Computed values

trigonal Ga3In3Sb4As2 (space group P3m1)
functional: PBEsol
energy of formation: -0.09 eV per atom

rhombohedral Al2In2As3Sb (space group R3m), [1-100] axis strained uniaxially by +1%
functional: r²SCAN
energy relative to the unstrained cell: 0.682 meV/atom
uniaxial stress, positive in tension: 0.831 GPa

Sr7CaN4 (space group R3m)
functional: PET-MAD-S 1.6 (machine-learned potential)
bulk modulus: 28 GPa

BaEu4La (space group P4/mmm)
functional: HSEsol
density of states within about 0.2 eV of the Fermi level: 1.189 states/eV per atom
spin polarisation near the Fermi level: 18.51 %
largest spin moment on one atom: 7.270 μB

ZrN (space group P-62m)
functional: PBEsol
density of states within about 0.2 eV of the Fermi level: 0.680 states/eV per atom

orthorhombic Ca3SeC3 (space group Cmmm)
functional: PBEsol
energy of formation: -0.57 eV per atom

monoclinic Ni8Pt2FeMn (space group C2/m)
functional: HSE06
energy of formation: -0.32 eV per atom

Y2CoZnC (space group P4/mmm)
functional: PBEsol
bulk modulus: 112 GPa

A15 PtV3 (space group Pm-3n), [110] axis strained uniaxially by -1.5%
functional: HSE06
calculated band gap: 0.00 eV
lab value: unstrained PtV3 (Pm-3n): band gap 0 eV (a metal, no gap)

triclinic CaBa2B2Se4O2 (space group P-1)
functional: r²SCAN
remark: doubtful
hole mass (harmonic mean over directions): 1.651 m_e

tetragonal Zn2MgSe3 (space group I-4m2)
functional: PET-OMat-S (machine-learned potential)
remark: without LO-TO splitting
top optical phonon: 311 cm⁻¹

monoclinic Hg4Mg2Se5S (space group Cm), +1.5% biaxial strain in (100), no Poisson relaxation
functional: SevenNet-l3i5 (machine-learned potential)
energy relative to the unstrained cell: 3.735 meV/atom
mean in-plane stress, positive in tension: 1.338 GPa

cubic Ni4PdSc (space group F-43m)
functional: AM05
calculated band gap: 0.00 eV

monoclinic Mo2TiTa (space group C2/m)
functional: r²SCAN
electron-phonon coupling constant λ: 0.739
electrons' mean free path at 300 K: 4.311 nm

beta-MoB2, pressurized to 2.5 GPa
functional: PET-MAD-S 1.6 (machine-learned potential)
volume: 9.0 Å³ per atom
lab value: MoB2 (P6/mmm) at ambient pressure: volume 8.27 Å³/atom (diffraction)

Cd2SSe (space group R3m)
functional: r²SCAN
lattice constant a: 4.244 Å
lattice constant c: 20.83 Å
density: 5.151 g/cm³
mean distance to the nearest neighbour: 2.573 Å